DFT results

Compound	Space group	Method	Result	measured
CaGaSi	P6_3/mmc	r²SCAN	cell volume per atom 21.4 Å^3/atom	-
CsHgScTe3	Cmcm	r²SCAN	ion-clamped dielectric constant 7.71; lowest zone-center optical phonon frequency 27 cm⁻¹; maximum zone-center phonon frequency with LO-TO splitting 222 cm⁻¹; mean polar phonon frequency 67 cm⁻¹	-
stannite CuZn2GaSe4	I-42m	HSE06	calculated band gap Eg 1.76 eV	-
IrCuBe2	Fm-3m	PBEsol	magnetic moment per atom 0.00 μ_B/atom	-
antimony trifluoride	R3m	HSE06	calculated Eg (direct) 6.95 eV	-
LiSrAuSnP	P4/nmm	r²SCAN	ρ 6.58 g/cc; energy relative to competing phases 53 meV atom⁻¹; cohesive energy (E_coh) 3.45 eV atom⁻¹; density of states at the Fermi level 0.16 per eV per atom	-
aluminum selenide	Cc	HSE06+D3	calculated Eg (direct) 3.07 eV; ρ 4.08 g/cc; energy relative to competing phases 31 meV atom⁻¹	band gap 3.1 eV, density 3.91 g/cm³ (monoclinic)
BaAu2H2	R3m	PBEsol	enthalpy of formation -0.39 eV atom⁻¹	-
RbBO2	R-3c	r2SCAN+rVV10	magnetic moment per atom 0.00 μ_B/atom	-
BaCuScS3	Cmcm	r2SCAN+rVV10	magnetic moment per atom 0.00 μ_B/atom	-
2H-molybdenum sulfide selenide	P6_3mc	r2SCAN+rVV10	cell volume per atom 19.5 Å^3/atom	-
NaLi2Zn3P3	Imm2	HSE06	calculated band gap Eg 1.99 eV	-
Na3Cu3As2	R-3m	r2SCAN+rVV10	magnetic moment per atom 0.00 μ_B/atom	-
Cs2Au2Cl5	Cmmm	r²SCAN	ratio of the largest to the intermediate plasma frequency (r2SCAN) 5.2	-
Sc2Pt2SnTe	P-4m2	HSE06	calculated Eg (direct) 0.55 eV	-
Ba2Sr2Ti3GeO12	R-3m	r²SCAN	r2SCAN electronic dielectric constant 5.37	-